Calculated properties

Crystal	Symmetry	System	Functional	Remark	Result	expt.
trigonal Mo₃Si₅C₈	P3m1	+1.5% biaxial strain in the (0001) plane	rSCAN	-	average DOS within approximately ±0.4 eV of the Fermi level 0.392 states/eV per atom	-
orthorhombic CsGeI₂Br	Pmmm	at 1 GPa	DFT-PBEsol	-	computed bandgap energy 1.55 eV	-
hexagonal GaN	P6₃/mmc	-	revTPSS	-	total energy per atom referenced to the wurtzite (B4) structure 501.2 meV per atom	-
rhombohedral Mg₂GeSiO₆	R3	-3.6% biaxial strain in the (0001) plane, other dimensions held	DFT-PBEsol	-	electron band mass 0.44 m_0	-
rhombohedral Ga₅AlP₂As₄	R3	-	DFT-PBEsol	-	computed direct band gap 0.819 eV	-
rhombohedral GaAlPSb	R3m	-	DFT-PBEsol	-	E_f -0.25 eV/atom	-
trigonal GeSi₅	P3m1	at 4 GPa	PET-MAD-S 1.6 (machine-learned potential)	-	average volume per atom 19.7 Å3/atom	-
In4AlP5	R3m	-	DFT-PBE	-	average volume per atom 25.2 Å3/atom	-
tetragonal Sr₃Co₂O₅Cl₂	I4/mmm	-	PBE+D3(BJ)	doubtful	maximum local spin moment 1.268 μ_B	-
tetragonal B₂Te₅	I4/m	-	PET-MAD-S 1.6 (machine-learned potential)	-	lowest Γ-point phonon frequency excluding acoustic modes (imaginary reported as negative) 85.02 cm^-1	-
trigonal FePtNi	P3m1	+3% biaxial strain in the (0001) plane	DFT-PBEsol	-	average DOS within approximately ±0.2 eV of the Fermi level 0.951 states/eV per atom; mean carrier speed at the Fermi energy 3.616 10⁵ m/s; spin polarisation near the Fermi level -60.99 %; maximum local spin moment 2.868 μ_B; E_strain 28.05 meV per atom; mean in-plane stress (negative in compression) 11.32 GPa	-
triclinic TaVNb₂O₁₀	P1	-3% biaxial strain in the (010) plane	DFT-PBE	-	computed direct band gap 1.574 eV	-
SrCu2As2	I4/mmm	-	DFT-PBEsol	-	out-of-plane (c-axis) ρλ product 16.20 10⁻¹⁶ Ω m²	-
NbTiMoN3	Amm2	+1.6% biaxial strain in the (001) plane	DFT (LDA)	-	average DOS within approximately ±0.2 eV of the Fermi level 0.115 states/eV per atom; E_strain 12.15 meV per atom; mean in-plane stress (negative in compression) 12.41 GPa	-
rhombohedral Sn₅Si₉	R3m	-	MACE-MPA-0 (machine-learned potential)	-	C44 24.67 GPa; νH 0.330; empirical-model Hv 4.182 GPa; polycrystalline longitudinal sound velocity 5.255 km/s; polycrystalline transverse sound velocity 2.649 km/s; θD^el 300.7 K	-
orthorhombic ZrAlPb₂	Pmma	-	PET-OMat-S (machine-learned potential)	-	incompressibility 54 GPa	-
InAl2As2Bi	P3m1	on the lattice of InAl2As2Sb	DFT-PBEsol	-	incompressibility 57 GPa	-
Mg2Zn3O5	R-3m	+2% uniaxial strain along [11-20]	DFT-PBE	-	hole effective mass (harmonic mean over directions) 1.196 m_0; E_strain 2.433 meV per atom; uniaxial stress (tension positive) 3.998 GPa	-
MnS	R-3m	-	DFT-PBEsol	-	average volume per atom 15.9 Å3/atom	MnS (F-43m): volume = 21.95 Å³/atom (diffraction)
orthorhombic Cs₂Pt₃S₂Se₂	Fmm2	-	DFT-PBEsol	-	longest Pt–neighbour distance in the first coordination sphere 2.465 angstrom	-
tetragonal Co₂GaSn	P4/mmm	at 9 GPa	DFT-PBE	doubtful: the average over energy may be far from the value at the Fermi level itself, and can even change the other way	average DOS within approximately ±0.2 eV of the Fermi level 0.436 states/eV per atom; spin polarisation near the Fermi level 20.82 %	-
zinc-blende CdO	-	-	hybrid DFT (HSE06)	-	computed direct band gap 0.993 eV	CdO (Fm-3m): smallest direct gap = 2.35 eV (295 K)
monoclinic BiNbTe₄	P2₁/m	at 2 GPa	r2SCAN+D3(BJ)	-	length of lattice vector a 6.686 angstrom; unit-cell parameter b 3.683 angstrom; lattice parameter c 13.89 angstrom; ρ 7.887 g cm⁻³; average nearest-neighbor distance 2.856 angstrom; shortest Te–neighbor distance in the first coordination shell 2.754 angstrom	-
orthorhombic NbW₂HfSe₈	Pmm2	-	GFN1-xTB (tight binding)	doubtful: it relaxed to a cell whose proportions differ from the given one's by over 8%	average DOS within approximately ±0.4 eV of the Fermi level 0.609 states/eV per atom	-